First-principles data

As measured, unstrained AuSn (P63/mmc) has a volume of 22.35 Å³/atom (diffraction). At the r2SCAN level, delta-AuSn [P63/mmc] (+2.4% biaxial strain parallel to (0001)) shows a volume of 23.7 Å³ per atom. At the PBEsol level, La2Cu [P-3m1] shows a lowest optical phonon at the zone centre (negative if imaginary) of 53.10 cm⁻¹. At the PBEsol level, Au6SnSb [Fm-3m] shows a lowest optical phonon at the zone centre (negative if imaginary) of 33.38 cm⁻¹, an electron-phonon coupling constant λ of 0.816 and an electrons' mean free path at 300 K of 5.019 nm. According to r2SCAN, La3AuCu2 [P4/mmm] (in the La3AuZn2 lattice) has a Drude plasma energy (mean over directions) of 4.963 eV, a Drude plasma energy (in the basal plane) of 5.118 eV, a Drude plasma energy (along c) of 4.640 eV, a resistivity times mean free path, ρλ (mean over directions) of 11.95 10⁻¹⁶ Ω m², a resistivity times mean free path, ρλ (in the basal plane) of 11.33 10⁻¹⁶ Ω m² and a resistivity times mean free path, ρλ (along c) of 13.42 10⁻¹⁶ Ω m². At the r2SCAN level, Ti2MoSi [Ama2] shows a density of states within about 0.2 eV of the Fermi level of 1.119 states/eV per atom. According to LDA, Zr6GaSi [P-6m2] has a density of states within about 0.2 eV of the Fermi level of 0.655 states/eV per atom. According to PBEsol, HfZr2S6 [C2/m] has a volume of 22.0 Å³ per atom. According to LDA, Hf2SnS3Se3 [P3m1] (+3% biaxial strain parallel to (0001)) has a calculated smallest direct gap of 1.051 eV. Experiment gives LaPb3 (Pm-3m) a band gap of 0 eV (Cu3Au type, a metal, no gap). At the HSE06 level, L12 LaPb3 [Pm-3m] shows a calculated band gap of 0.00 eV. According to r2SCAN, Bi5SbAs3Se3 [Cm] has a density of states within about 0.4 eV of the Fermi level of 0.468 states/eV per atom, a highest zone-centre vibration of the computed cell of 160.2 cm⁻¹ and an energy of mixing from Bi2AsSe and Sb2AsSe in the R-3m structure of 0.183 meV/atom. According to PBEsol+DMFT, Hf3RuZn2 [P4/mmm] has a largest lasting moment of a d shell in the paramagnet of 0.096 μB, a largest instantaneous moment of a d shell of 1.471 μB and a mass enhancement of the quasiparticles of 1.041. At the optB86b-vdW level, Ta2VC2Si [I4mm] (remark: doubtful: it includes the strain energy of another functional's geometry) shows an energy of formation of -0.28 eV per atom. According to r2SCAN, SnSi3Ge4 [R3m] (remark: doubtful) has a lattice thermal conductivity along the c axis at 300 K of 18.66 W/(m K). At the PBEsol level, InAl4As2Sb3 [Cm] (uniaxially strained by +2% along [010], zero transverse strain) shows an energy relative to the unstrained cell of 3.408 meV/atom and a uniaxial stress, positive in tension of 1.965 GPa. At the PET-OMAD-S (machine-learned potential) level, Nb2V2C3 [R3m] shows an energy of formation of -0.52 eV per atom. According to HSE06, Ba2FeLi [R3m] (remark: not the ground state) has an energy of formation of 0.33 eV per atom. According to LDA, LuNiCuZn [R3m] has a density of states within about 0.2 eV of the Fermi level of 0.508 states/eV per atom and a mean Fermi velocity of 5.710 10⁵ m/s. At the HSE12s level, SnPbSi [Imm2] (in the SnGeSi lattice) shows a calculated band gap of 0.00 eV. According to MS-B86bl, ZrFeRhGa [F-43m] (at 12 GPa) has a calculated smallest direct gap of 0.211 eV. At the HSE06 level, anhydrite (calcium sulfate) [Cmcm] (under uniaxial strain of +0.8% in the [100] direction) shows a calculated smallest direct gap of 8.571 eV. According to HSE06, LuNi4Ge [F-43m] (in the LuNi4Sn lattice) has a calculated band gap of 0.00 eV. At the rVV10 level, germanium ditelluride (GeTe2) [P21/c] shows a density of states within about 0.4 eV of the Fermi level of 0.344 states/eV per atom. At the PBEsol+DMFT level, PdTeO3 [P21/m] (-1% biaxial strain parallel to (001)) shows a largest lasting moment of a d shell in the paramagnet of 0.025 μB and a largest instantaneous moment of a d shell of 0.799 μB. According to HISS, W3Se2Te4 [P-6m2] has a calculated smallest direct gap of 0.586 eV. At the HISS+SOC level, PtPd3Ge2Si2 [Amm2] (in the PtNi3Ge2Si2 lattice) shows a density of states within about 0.2 eV of the Fermi level of 0.152 states/eV per atom. At the PBEsol level, HZO (HfZrO4) [P21/m] shows a volume of 11.5 Å³ per atom. At the PBEsol level, Pb2SiGe3 [P3m1] shows a volume of 27.9 Å³ per atom. According to PET-OMat-S (machine-learned potential), Zn7S3SeTe3 [R3m] has a shear modulus (Hill average) of 25.39 GPa, a Young's modulus (Hill average) of 65.54 GPa, an elastic constant C11 of 90.49 GPa, an elastic constant C12 of 33.60 GPa, an elastic constant C13 of 29.75 GPa and an elastic constant C33 of 102.8 GPa. At the PBEsol level, In4P3As [P3m1] (+2.4% uniaxial strain along [0001]) (remark: doubtful: the gap is so narrow that the bands may be crossed or inverted) shows a calculated smallest direct gap of 0.083 eV. According to r2SCAN, SnGeC4 [P3m1] has a volume of 11.1 Å³ per atom. According to PBEsol+DMFT, CoSb3 [Im-3] has a largest lasting moment of a d shell in the paramagnet of 0.000 μB and a largest instantaneous moment of a d shell of 1.318 μB. At the PBEsol level, Ir2Ni [P-3m1] (under uniaxial strain of +2% in the [11-20] direction) (remark: without LO-TO splitting) shows a top optical phonon of 267 cm⁻¹.